[r²SCAN+U+rVV10] Rh2O3(II)-type Fe2O3: volume = 9.8 A^3/atom; vs expt.: Fe2O3 (R-3c): volume = 10.06 Å³/atom (diffraction)
[vdW-DF3-opt2] Cs2O (R-3m): volume = 32.6 A^3/atom